Formula, Symmetry, System, Functional, Remark, Calculated band gap [eV], experiment
Li2TaNbO6, "C2, #5", -, HSE06@PBE, -, 5.79, -
Li3BiTe4, I-42m, -, PW91, doubtful: the gap is so narrow that the bands may be crossed or inverted, 0.09, -
MnFeTe2, "P-3m1, #164", under uniaxial strain of +1% in the [0001] direction, DFT-LDA, -, 0.00, -
antimony telluride, "R-3m, #166", +1.5% isotropic strain within the (0001) plane, PBE+D2, -, 0.00, unstrained Sb2Te3 (R-3m): band gap 0.3 eV (300 K)
zinc metasilicate, "C2/m, #12", -, DFT (PBE), -, 2.70, -
ilmenite-type SnTiO3, R-3, -, r2SCANh, -, 1.91, "band gap 1.82 eV (powder, diffuse reflectance)"
Ti2WN3, "Immm, #71", -, DFT-LDA, -, 0.00, -
TiVGeSi3, "C2, #5", -, DFT (PBE), -, 0.00, -
Pt2AuAg, "C2/m, #12", "[100], [010] shear strain component = +2.25%", DFT (PBEsol), -, 0.00, -
AuGaS2, "P-3m1, #164", -, DFT (PBEsol), -, 0.00, -
c-boron phosphide, -, -, DFT (PBE), -, 1.23, band gap 2.0 eV (300 K)
Ga2ScInN4, "P2/m, #10", -, r2SCAN meta-GGA, -, 1.28, -
CdZnS2, Pm, -, PBE0@PBE, -, 3.17, -
BaY2MnO5, Immm, -1.6% uniaxial strain along [100], DFT (PBEsol), -, 0.00, -
t-hafnium oxide, -, -, GW (G₀W₀@PBE), -, 6.15, HfO2 (phase not stated): band gap 5.6 eV
InAlO3, "Cm, #8", -, r2SCAN meta-GGA, -, 2.68, -